Computed values

wurtzite GaP by PBE → crystal density 4.012 g cm⁻³, average nearest-neighbor distance 2.381 Å, a-axis lattice constant 3.880 Å, lattice parameter c 6.393 Å, mean bond length between the Ga site and its 4 nearest neighbours 2.383 Å; vs experiment: GaP (P63mc): a = 3.839, c = 6.34 Å (nanostructure, powder X-ray diffraction); GaP (zincblende, F-43m): density = 4.13 g/cm³ (300 K)
SbSeS (space group No. 12), under 0.5 GPa by PBE+D3(BJ) → atomic volume 24 Å³/atom
NbZr2TiO8 (niobium zirconium titanium oxide) (space group No. 82) by WC → atomic volume 11 Å³/atom
Li-Tl-In compound Li2TlIn (space group No. 216) by PET-OMat-S (machine-learned potential) → elastic constant C11 11.22 GPa, elastic constant C12 21.69 GPa, elastic constant C44 10.13 GPa
Hf6CN5 (space group No. 12), +0.8% [100] uniaxial strain by PBEsol → calculated band gap Eg 0.0 eV
InAl5Sb2As4 (space group No. 25) by PBEsol → crystal density 4.263 g cm⁻³, average nearest-neighbor distance 2.525 Å, a-axis lattice constant 4.170 Å, lattice parameter b 4.183 Å, lattice parameter c 17.70 Å, mean bond length between the Sb site and its 4 nearest neighbours 2.660 Å
ordered Cd0.5Zn0.5S (space group No. 156), ε_biax = -1.5% in the (0001) plane by HSEsol → calculated band gap Eg 2.2 eV
ordered Cd0.5Hg0.5Te (space group No. 156) by PBE → a-axis lattice constant 4.691 Å, lattice parameter c 7.687 Å, crystal density 6.441 g cm⁻³, average nearest-neighbor distance 2.874 Å, shortest Te–neighbor distance in the first coordination shell 2.870 Å, maximum distance from Te to its first-shell neighbors 2.886 Å